| Compound | Space group | System | Theory | Remark | Result | experiment |
|---|---|---|---|---|---|---|
| Sn₂O₃ | P2₁/c, #14 | - | r2SCAN meta-GGA | without LO-TO splitting | highest phonon wavenumber at q = 0 (without LO–TO splitting) 648 cm^-1 | - |
| GaAl₃N₄ | P3m1, #156 | external pressure of 15 GPa | DFT (PBEsol) | without LO-TO splitting | highest phonon wavenumber at q = 0 (without LO–TO splitting) 865 cm^-1 | - |
| Cs₃CuF₆ | P1̄, #2 | external pressure of 6 GPa | DFT (PBEsol) | - | magnetic moment per atom 0.20 μB/atom | - |
| NbPd₄ | I4/m, #87 | -1.5% biaxial strain parallel to (001) | PET-OMat-S (machine-learned potential) | - | lowest optical phonon frequency at Γ (imaginary shown as negative) 131.1 cm^-1 | - |
| Ge₂Sn₃ | R3m, #160 | +4.5% biaxial strain parallel to (0001) | HSE06 hybrid DFT | - | strain energy per atom 40.14 meV per atom; average of the two in-plane principal stresses (tension taken as positive) 4.254 GPa | - |
| Ge₅Si₃ | P4̄3m, #215 | - | SOGGA | - | calculated min. direct gap 0.379 eV | - |
| ICl | P21/c | - | DFT-LDA | - | formation energy -0.69 eV/atom | formation enthalpy -8.44 kcal/mol (α, 298 K) |
| HfAgGa | P6̄m2, #187 | - | HSE06 hybrid DFT | doubtful: it includes the strain energy of another functional's geometry | formation energy -0.27 eV/atom | - |
| V | Pm3̄n, #223 | - | SevenNet-0 (machine-learned potential) | - | V/N 13.5 Å3/atom | V (Im-3m): volume 13.89 Å³/atom (diffraction) |
| Mg2GeO4 | P-3m1 | on the lattice of Mg2SiO4 | DD-r2SCANH | - | calculated band gap 7.81 eV | Mg2GeO4 (spinel, Fd-3m): optical gap 5.1 eV (film, spectroscopic ellipsometry) |
| TiNbRu₂ | Fm3̄m, #225 | - | DFT-LDA | - | Fermi-surface average of vF 3.269 10⁵ m/s; Hill-averaged shear modulus GH 72.87 GPa; Young's modulus E in the Hill approximation 199.8 GPa; C11 335.3 GPa; C12 220.2 GPa; C44 85.32 GPa | - |
| NaTbO2 | I41/amd | - | r2SCAN meta-GGA | - | V/N 13.8 Å3/atom | - |
| La₃SbBiAs | C2/c, #15 | - | DFT (PBEsol) | - | lowest optical phonon frequency at Γ (imaginary shown as negative) 62.37 cm^-1 | - |
| CsNaIn₂O₂ | Cm, #8 | - | MACE-MPA-0 (machine-learned potential) | without LO-TO splitting | highest phonon wavenumber at q = 0 (without LO–TO splitting) 335 cm^-1 | - |
| BaSr₂Zn₃O₆ | C2, #5 | - | SevenNet-l3i5 (machine-learned potential) | - | formation energy -2.06 eV/atom | - |
| Ta₃NbGa₄ | Cm, #8 | - | DFT (PBEsol) | - | polycrystalline longitudinal sound velocity 4.926 km/s; transverse sound velocity vt of the polycrystalline aggregate 2.591 km/s; elastic Debye temperature θD 342.3 K | - |
| WTi2S5Te | P3m1 | on the lattice of WMo2S5Te | TASK | - | magnetic moment per atom 0.11 μB/atom | - |
| Rb₄CdP₂ | R3̄m, #166 | - | DFT (PBEsol) | - | C13 7.57 GPa; C33 36.84 GPa; C44 5.04 GPa; Voigt-Reuss-Hill Poisson ratio ν_VRH 0.297; polycrystalline longitudinal sound velocity 2.855 km/s; transverse sound velocity vt of the polycrystalline aggregate 1.534 km/s | - |
| Zr₄CN | Cmmm, #65 | -1% biaxial strain parallel to (010) | PET-OMAD-S (machine-learned potential) | - | V/N 15.9 Å3/atom | - |
| MgZn₅Te₆ | P3m1, #156 | - | DFT (PBEsol) | - | calculated min. direct gap 1.258 eV | - |
| TiPd₂Sn | P4/mmm, #123 | - | r2SCAN meta-GGA | - | V/N 17.0 Å3/atom | - |
| AgIr₇ | P4/mmm, #123 | - | OFR2 | - | formation energy 0.10 eV/atom | - |
| Zr₄Zn₃In | P4/mmm, #123 | - | HSE06 hybrid DFT | - | lowest optical phonon frequency at Γ (imaginary shown as negative) 105.4 cm^-1 | - |
| HfZr₃Au₈ | Immm, #71 | - | r2SCAN meta-GGA | - | crystal density 15.05 g/cc; mean nearest-neighbour distance 2.899 Å; lattice parameter a 5.050 Å; b-axis length 8.776 Å; cell length c 10.10 Å; avg. NN distance at the Au site (10 neighbors) 2.918 Å | - |